Calculated properties

SrAs$_{2}$ (space group P2$_{1}$/m) by r2SCANh => volume 25.9 Å³ per atom
Ho$_{3}$Rh$_{9}$Sn$_{3}$Si$_{2}$ (space group P-62m) by r²SCAN => volume 16.8 Å³ per atom
ZrRh2Cu (space group P4/mmm) by r2SCAN+rVV10 => volume 14.6 Å³ per atom
CaLaScSi$_{2}$ (space group P4/mbm) by r²SCAN => volume 24.8 Å³ per atom
ZrTa2C2 (space group P-3m1) by r²SCAN => volume 13.6 Å³ per atom
half-Heusler MgCuSb by r²SCAN => volume 19.7 Å³ per atom; vs experimental value: volume = 19.55 Å³/atom (diffraction)
HfVO$_{4}$ (space group P2/c) by r2SCAN+U => volume 10.3 Å³ per atom
SmLuO$_{3}$ (space group Pnma) by r²SCAN => volume 13.9 Å³ per atom